Calculated properties

When Nb3TiSi2Sn2 in P-3m1 (P-3m1 order with 20% unlike pairs) is calculated with PBEsol, the volume is 18.6 Å³ per atom. We ran HSE06 on CsPbGeO3F in P-6m2 and found that its volume is 21.6 Å³ per atom. When CTe2 (carbon ditelluride) in Pa-3 (at 2 GPa) is calculated with r2SCAN+rVV10, the volume is 30.4 Å³ per atom. We ran r2SCAN on the Fe-Co-Pd compound FeCo4Pd8 in C2/m (at 8 GPa) and found that its volume is 13.2 Å³ per atom. We ran LDA on C20H10N2 in P-1 (at 6 GPa) and found that its volume is 7.7 Å³ per atom. When C20H10N2 (P-1) at ambient pressure is measured, the volume is 10.24 Å³/atom (100 K, diffraction). We ran PET-OMAD-S+D3(BJ) (machine-learned potential) on WSeS (tungsten sulfoselenide) in C2/m (C2/m order with 65% unlike pairs) and found that its volume is 17.8 Å³ per atom. When NaAlAsH in P63mc is calculated with HSE06, the volume is 18.7 Å³ per atom. We ran r2SCAN+D3(BJ)-ATM on the Nb-Ru-In compound Nb3Ru4In in R-3m (+1.5% biaxial strain in the (0001) plane) and found that its volume is 16.0 Å³ per atom. When C20H14S2 in P21/c (at 4 GPa) is calculated with rVV10, the volume is 8.4 Å³ per atom. Experimentally, C20H14S2 (P21/c) at ambient pressure has a volume of 10.11 Å³/atom (93 K, diffraction). We ran r2SCAN on O10 P2 Ta1 V1 in P4mm (at 6 GPa) and found that its volume is 11.0 Å³ per atom. We ran PET-MAD-S 1.6 (machine-learned potential) on the Ti-Mo compound Ti3Mo4 in I4/mmm (+1.6% biaxial strain in the (001) plane) and found that its volume is 16.4 Å³ per atom. When Al3 As2 Sb1 in Immm is calculated with r2SCAN, the volume is 20.0 Å³ per atom. When N2 Se2 Sr5 in C2/m (at 6 GPa) is calculated with PET-OMat-S (machine-learned potential), the volume is 24.1 Å³ per atom. We ran SCAN+rVV10 on SnP4S7 in P-3m1 and found that its volume is 18.4 Å³ per atom. We ran PBEsol on ordered Zn0.75Cd0.25S0.5Se0.5 in R-3m and found that its volume is 18.0 Å³ per atom. When V in Fm-3m is calculated with LDA, the volume is 13.0 Å³ per atom. Experiment gives V (Im-3m) a volume of 13.82 Å³/atom (diffraction). We ran BEEF-vdW on CoNi2Sn8 in P-1 and found that its volume is 23.0 Å³ per atom. When Hf4N3 in R-3m (-3% biaxial strain in the (0001) plane) is calculated with r2SCAN, the volume is 12.6 Å³ per atom. When Nb2 S2 Se8 Sn3 in P3m1 is calculated with rev-vdW-DF2, the volume is 23.9 Å³ per atom. When Sc2O3 (scandia) in P63mc (at 12 GPa) is calculated with PBEsol, the volume is 10.6 Å³ per atom. As measured, Sc2O3 (Ia-3) at ambient pressure has a volume of 11.89 Å³/atom (296 K, diffraction). We ran r2SCAN on Be1 Cd1 S1 Se1 in R3m and found that its volume is 21.2 Å³ per atom. We ran MACE-MPA-0 (machine-learned potential) on the Co-Ag compound Co6Ag in C2/m and found that its volume is 12.0 Å³ per atom. We ran r2SCAN on Ni5Mn2Sb (nickel manganese antimonide) in I4/mmm and found that its volume is 12.2 Å³ per atom. When CsCl-type YPd is calculated with PBEsol, the volume is 20.7 Å³ per atom. When In3Ga3P2As4 in P3m1 is calculated with r2SCAN, the volume is 24.7 Å³ per atom. We ran SevenNet-l3i5 (machine-learned potential) on the Hf-Ga compound Hf3Ga5 in Pmmm and found that its volume is 17.9 Å³ per atom. We ran r2SCAN on Sr2MgNbO6 (strontium magnesium niobium oxide) in C2/m and found that its volume is 12.8 Å³ per atom. We ran PET-OMat-S (machine-learned potential) on ordered In4.5Al1.5O in P-3m1 and found that its volume is 22.9 Å³ per atom. When Mo2IrO6 (molybdenum iridium oxide) in P-3m1 (at 5 GPa) is calculated with PBEsol (remark: not the ground state), the volume is 9.6 Å³ per atom. When Zr3SnN (zirconium tin nitride) in Cmcm is calculated with N12, the volume is 17.8 Å³ per atom. When As1 P2 Sb3 Sc6 in C2/m is calculated with r2SCAN, the volume is 22.2 Å³ per atom. When ordered ZrSi0.5Ge0.5 in Fm-3m (at 12 GPa) is calculated with PBEsol, the volume is 16.7 Å³ per atom.